RbCrUO6(OH)·H2O (P21/c): theory against experiment

Volume
- calculated, DFT-r2SCAN: 14.5 Å³/atom
- experiment: 14.31 Å³/atom (296 K, diffraction)